Simulation summary

Nb3Au2 in I4/mmm, -1.2% equibiaxial strain in (001) / r2SCAN / a-axis length: 3.361 Å / lattice constant c: 15.47 Å / density: 12.78 g/cc / avg. NN distance rNN: 2.831 Å / minimum distance from Nb to its nearest neighbors: 2.830 Å / largest Nb–ligand distance in the first coordination shell: 3.361 Å; vs experiment: unstrained Nb3Au2 (I4/mmm): a = 3.38, c = 15.18 Å (diffraction)
Ba2AlTaO6 in Fm-3m / r2SCAN / a-axis length: 7.974 Å / density: 7.580 g/cc / avg. NN distance rNN: 2.149 Å
YZrAs in I4/mmm / r2SCAN / a-axis length: 4.076 Å / lattice constant c: 15.97 Å / density: 6.384 g/cc / avg. NN distance rNN: 2.930 Å / average bond length from Zr to its 8 closest atoms: 2.909 Å
ZrW2S5Se in Cm / r²SCAN+rVV10 / a-axis length: 13.52 Å / lattice constant b: 3.338 Å / lattice constant c: 8.612 Å / density: 6.356 g/cc / avg. NN distance rNN: 2.456 Å / conventional unit cell angle β: 110.2 degrees
SrAgGa3 in Fmm2 / r2SCAN / a-axis length: 6.145 Å / lattice constant b: 6.161 Å / lattice constant c: 11.26 Å / density: 6.304 g/cc / avg. NN distance rNN: 2.767 Å / average bond length from Sr to its 16 closest atoms: 3.450 Å
OsHI6 in C2/m, at a pressure of 2 GPa / r²SCAN+D3(BJ) / a-axis length: 6.660 Å / lattice constant b: 11.36 Å / lattice constant c: 6.498 Å / density: 6.822 g/cc / avg. NN distance rNN: 2.353 Å / average first-shell bond length around the I site: 2.385 Å
ramsdellite TiO2 in Pnma / r2SCAN / a-axis length: 9.403 Å / lattice constant b: 2.960 Å / lattice constant c: 4.887 Å / density: 3.901 g/cc / avg. NN distance rNN: 1.878 Å; vs experiment: a = 9.459, b = 2.958, c = 4.902 Å (diffraction, on the paper's own axes), density = 3.87 g/cm³ (TiO2-R (ramsdellite))
TiNb2Al9 in Fmmm, at a pressure of 2.5 GPa / r2SCAN / a-axis length: 5.385 Å / lattice constant b: 8.528 Å / lattice constant c: 16.15 Å / density: 4.269 g/cc / avg. NN distance rNN: 2.682 Å / minimum distance from Ti to its nearest neighbors: 2.667 Å
Mo3SnS7Te in P3m1, +0.5% uniaxial strain along [1-100] / r²SCAN+D3(BJ) / a-axis length: 3.328 Å / lattice constant c: 24.95 Å / density: 5.279 g/cc / avg. NN distance rNN: 2.477 Å / minimum distance from Te to its nearest neighbors: 2.703 Å / largest Te–ligand distance in the first coordination shell: 2.707 Å
NbW3CN3 in Amm2 / r2SCAN / a-axis length: 2.848 Å / lattice constant b: 5.805 Å / lattice constant c: 10.06 Å / density: 13.94 g/cc / avg. NN distance rNN: 2.185 Å
orthorhombic perovskite potassium niobium oxide, -1.2% equibiaxial strain in (001) / r2SCAN / a-axis length: 3.918 Å / lattice constant b: 5.647 Å / lattice constant c: 5.790 Å / density: 4.667 g/cc / avg. NN distance rNN: 2.066 Å / minimum distance from K to its nearest neighbors: 2.746 Å; vs experiment: KNbO3 (Amm2): a = 3.971, b = 5.697, c = 5.72 Å (diffraction, on the paper's own axes); unstrained KNbO3 (Amm2): density = 4.64 g/cm³ (298 K)
Cd2Hg3S3Se2 in Imm2, +2.4% equibiaxial strain in (001) / r2SCAN / a-axis length: 4.359 Å / lattice constant b: 4.363 Å / lattice constant c: 28.79 Å / density: 6.556 g/cc / avg. NN distance rNN: 2.592 Å / minimum distance from Hg to its nearest neighbors: 2.583 Å
HfZrS3Te in Cm, -1.5% equibiaxial strain in (100) / r²SCAN+D3(BJ) / a-axis length: 14.14 Å / lattice constant b: 3.678 Å / lattice constant c: 6.346 Å / density: 5.553 g/cc / avg. NN distance rNN: 2.583 Å / minimum distance from S to its nearest neighbors: 2.506 Å
ScAuGe in P63mc / PBEsol / a-axis length: 4.310 Å / lattice constant c: 6.787 Å / density: 9.568 g/cc / avg. NN distance rNN: 2.659 Å / minimum distance from Ge to its nearest neighbors: 2.576 Å / largest Ge–ligand distance in the first coordination shell: 3.196 Å; vs experiment: a = 4.308 Å (Guinier powder X-ray diffraction)
ordered MgSe0.5Te0.5 in P3m1 / r2SCAN / a-axis length: 4.396 Å / lattice constant c: 7.142 Å / density: 3.544 g/cc / avg. NN distance rNN: 2.634 Å
ZrSi2C3 in Imm2 / HSE06 / a-axis length: 3.206 Å / lattice constant b: 9.908 Å / lattice constant c: 4.556 Å / density: 4.210 g/cc / avg. NN distance rNN: 1.926 Å / minimum distance from Zr to its nearest neighbors: 2.145 Å